{"compound": "Bi₂InGaO₆", "space_group": "P6̄m2", "method": "MACE-MPA-0 (machine-learned potential)", "elastic tensor component C44 [GPa]": 69.72}
{"compound": "GaSb", "space_group": "P63/mmc", "method": "DFT-PBE", "ρ [g cm⁻³]": 6.471, "mean NN distance [Å]": 2.911, "lattice parameter a [Å]": 4.003, "cell parameter along the c axis [Å]": 7.081, "shortest Ga nearest-neighbor distance [Å]": 2.911, "experiment": "GaSb (F-43m): density = 5.6 g/cm³"}
{"compound": "RuNiGe₂", "space_group": "Pmn2₁", "system": "(010) biaxial strain, ε = -1%", "method": "PET-OMat-S+D3(BJ) (machine-learned potential)", "E(ε) − E(0) [meV/atom]": 1.601, "mean in-plane stress (negative in compression) [GPa]": -1.771}
{"compound": "Na₂TaNbO₆", "space_group": "R3̄", "method": "SevenNet-l3i5 (machine-learned potential)", "remark": "doubtful: the cell is unstable against strain in DFT", "incompressibility [GPa]": 129}
{"compound": "GeGa₂Sb₂Te₇", "space_group": "P3m1", "method": "DFT (LDA)", "electronic density of states near the Fermi level (within about 0.4 eV) [states/eV per atom]": 0.374}
{"compound": "MgHgO₂", "space_group": "P3m1", "method": "RPBE", "E_f [eV atom⁻¹]": -1.17}
{"compound": "LaH2Cl", "space_group": "P6/mmm", "method": "DFT-PBE", "incompressibility [GPa]": 46}
{"compound": "InScAl2N4", "space_group": "P3m1", "system": "at 6 GPa", "method": "DFT-r2SCAN", "remark": "without LO-TO splitting", "highest optical phonon frequency at Γ [1/cm]": 803}
{"compound": "MnFeGe₄", "space_group": "I422", "system": "(100) biaxial strain, ε = +1%", "method": "PW91", "theoretical E_gap [eV]": 0.00}
{"compound": "Sn₃SiS₂Se₆", "space_group": "P3̄m1", "method": "PET-OMAD-S+D3(BJ) (machine-learned potential)", "elastic tensor component C44 [GPa]": 15.90, "νH": 0.283}
{"compound": "C15 ZrMo2", "space_group": "Fd-3m", "system": "+0.8% biaxial strain in the (001) plane", "method": "vdW-DF-cx", "electronic density of states near the Fermi level (within about 0.2 eV) [states/eV per atom]": 0.553, "E(ε) − E(0) [meV/atom]": 1.722, "mean in-plane stress (negative in compression) [GPa]": 1.911}
{"compound": "WZ GaAs", "method": "LAK", "theoretical smallest direct gap [eV]": 1.037, "experiment": "GaAs (sphalerite, F-43m): band gap = 1.42 eV (298 K)"}
{"compound": "GaAl₂As₃", "space_group": "I4̄m2", "system": "uniaxial [001] strain of +2%", "method": "PBE+D3(BJ)", "theoretical E_gap [eV]": 1.21}
{"compound": "Ta₂ZnSn", "space_group": "Pmmm", "method": "SCAN", "remark": "doubtful: it includes the strain energy of another functional's geometry", "E_f [eV atom⁻¹]": 0.13}
{"compound": "MnSb2F12", "system": "sheet, -0.75% uniaxial strain in its plane, at right angles to a shortest lattice vector", "method": "HSE03", "theoretical E_gap [eV]": 4.36}
{"compound": "MnCoS", "space_group": "F-43m", "system": "at 6 GPa", "method": "RPBE", "electronic density of states near the Fermi level (within about 0.2 eV) [states/eV per atom]": 0.608, "mean magnitude of the group velocity on the Fermi surface [10⁵ m/s]": 2.532, "spin polarisation near the Fermi level [%]": 99.95, "largest atomic spin magnetic moment [μB]": 3.236}
{"compound": "CuZr", "space_group": "Cm", "method": "DFT-PBEsol", "average volume per atom [Å^3/atom]": 16.9}
{"compound": "Ta₂NbSi₆", "space_group": "C222", "system": "+1.6% biaxial (100) strain at constant perpendicular cell length", "method": "DFT-PBE", "mean NN distance [Å]": 2.622, "minimum first-shell coordination distance d_min of Si [Å]": 2.606, "longest Si–X distance (X = first-shell neighbor) [Å]": 2.901}
{"compound": "BaH2GeO4", "space_group": "I-42d", "system": "at 6 GPa", "method": "DFT-r2SCAN", "theoretical smallest direct gap [eV]": 5.327}
{"compound": "SrNiGe", "space_group": "Pnma", "method": "DFT-PBE", "largest atomic spin magnetic moment [μB]": 0.000}
{"compound": "Sn2SeTe", "space_group": "R-3m", "method": "DFT-PBE", "average volume per atom [Å^3/atom]": 30.2}
{"compound": "CdHgSe₂", "space_group": "P4̄m2", "system": "(001) biaxial strain, ε = -0.5%", "method": "DFT-PBEsol", "average volume per atom [Å^3/atom]": 28.6}
{"compound": "NaAg₃Li₄S₄", "space_group": "P4̄3m", "method": "DFT-PBEsol", "elastic tensor component C44 [GPa]": 18.79, "νH": 0.341, "polycrystalline P-wave velocity [km s⁻¹]": 4.537, "S-wave velocity of the polycrystalline material [km s⁻¹]": 2.230, "Debye temperature from elastic constants [K]": 285.5}
{"compound": "Ga₆AsSb₅", "space_group": "Cm", "system": "(001) biaxial strain, ε = -0.5%", "method": "DFT-PBEsol", "theoretical E_gap [eV]": 0.00}
{"compound": "Al₂B₂N₃Sb", "space_group": "P6̄m2", "method": "DFT (LDA)", "electronic density of states near the Fermi level (within about 0.2 eV) [states/eV per atom]": 0.458}
{"compound": "SbP", "system": "two-dimensional (2D) nanosheet, in-plane strain: +3%, biaxial", "method": "DFT-PBE", "theoretical E_gap [eV]": 0.35}
{"compound": "TaAs", "space_group": "I4₁md", "system": "(001) biaxial strain, ε = +0.8%", "method": "PET-OMat-S (machine-learned potential)", "average volume per atom [Å^3/atom]": 17.8}
{"compound": "ZnS", "space_group": "P6₃mc", "method": "PET-OMat-S (machine-learned potential)", "average volume per atom [Å^3/atom]": 20.2, "experiment": "volume = 19.78 Å³/atom (16-layer polytype, diffraction)"}
{"compound": "PbO", "system": "two-dimensional (2D) nanosheet", "method": "DFT-PBEsol", "CBM effective mass [m0]": 0.31}
{"compound": "TaNbCo₆", "space_group": "P4/mmm", "system": "(100) biaxial strain, ε = +1.2%", "method": "DFT (LDA)", "theoretical E_gap [eV]": 0.00}
{"compound": "CrRuCN", "space_group": "R3m", "method": "AM05", "remark": "doubtful: it includes the strain energy of another functional's geometry", "E_f [eV atom⁻¹]": 0.18}
{"compound": "AgCu₄As₃S₄", "space_group": "Pm", "method": "DFT-PBE", "average volume per atom [Å^3/atom]": 20.1}